When Fe3Y (R-3m) is calculated with HSE06+D3, the spin moment per Y atom is 0.62 μ_B and the spin moment per Fe atom is 3.11 μ_B. As measured, it has an ordered moment of 1.77 μB (polycrystal, for Fe, 2 K, mean over Fe sites). We ran rVV10 on hcp Y (P63/mmc) and found that its spin moment per Y atom is 0.00 μ_B.